First-principles data

Calculations on LaYTa2O8 (C2) with SevenNet-0 (machine-learned potential) yield a B_0 of 133 GPa.
In the lab, Au (Fm-3m) shows a volume of 16.96 Å³/atom (diffraction). Calculations on Au (Im-3m) with DFT (LDA) yield a volume of 17 Å³ per atom.
With HSE06@PBE, we obtain for CuAu-ordered GaAlAs2 (P-4m2) (-1.5% biaxial strain in the (001) plane) a calculated smallest direct gap of 1.666 eV.
Measurements on SiC (P63mc) at ambient pressure find an electronic permittivity of 6.51 (in the basal plane, long-wavelength limit of Cauchy fit to measured indices). Calculations on wurtzite SiC (at 10 GPa) with DFT (PBEsol) yield a lowest q = 0 optical phonon frequency ν_opt (minus sign if imaginary) of 251.4 cm⁻¹ and an ε_∞ (isotropic average) of 7.026.
Calculations on YGaAl6O12 (P1) with DFT (r2SCAN) yield a volume of 10 Å³ per atom.
Calculations on TiPdSn (F-43m) (on the lattice of HfPdSn) with GW (G0W0@PBE) yield a calculated smallest direct gap of 1.360 eV.
With HSE06@PBE, we obtain for PbHg3Se2Te2 (Cm) a calculated E_g of 0.8 eV.
Calculations on CaFe2As2 (I4/mmm) (on the lattice of CaPd2As2) with RPBE yield a magnetization M of 0.6 μB per atom.
With r²SCAN+rVV10, we obtain for W2Ta2Se7Te (P3m1) an average DOS within approximately ±0.4 eV of the Fermi level of 0.370 states/eV per atom.
In the lab, unstrained CrSi2 (P6422) shows a highest zone-centre phonon of 456 cm⁻¹ (single crystal, 295 K, circularly polarised Raman). Calculations on hexagonal CrSi2 (-2.25% biaxial strain in the (0001) plane) with SevenNet-0 (machine-learned potential) (remark: without LO-TO splitting) yield a maximum zone-center phonon frequency (no LO-TO splitting) of 358 cm⁻¹.
With DFT (r2SCAN), we obtain for RuCoNiSi6 (Imm2) an average DOS within approximately ±0.2 eV of the Fermi level of 0.309 states/eV per atom.
With rigid-ion Morse (force field), we obtain for BaZrTi2O7 (Imma) a lowest q = 0 optical phonon frequency ν_opt (minus sign if imaginary) of 72.73 cm⁻¹.
With DFT (r2SCAN), we obtain for LaY (P3m1) (+1.5% shear strain between [1-100] and [11-20]) (remark: doubtful) a ⟨v_F⟩ of 2.301 10⁵ m/s.
Calculations on B2 PtAl (Pm-3m) with PET-OMat-S (machine-learned potential) yield a total energy with respect to the P213 structure of 112.0 meV per atom.
Calculations on LaMn9Si2 (I41/amd) with DFT (PBE) yield a magnetization M of 0.8 μB per atom.
With SevenNet-l3i5 (machine-learned potential), we obtain for an ultrathin sheet of Sb2STe2 a lowest q = 0 optical phonon frequency ν_opt (minus sign if imaginary) of 35.54 cm⁻¹.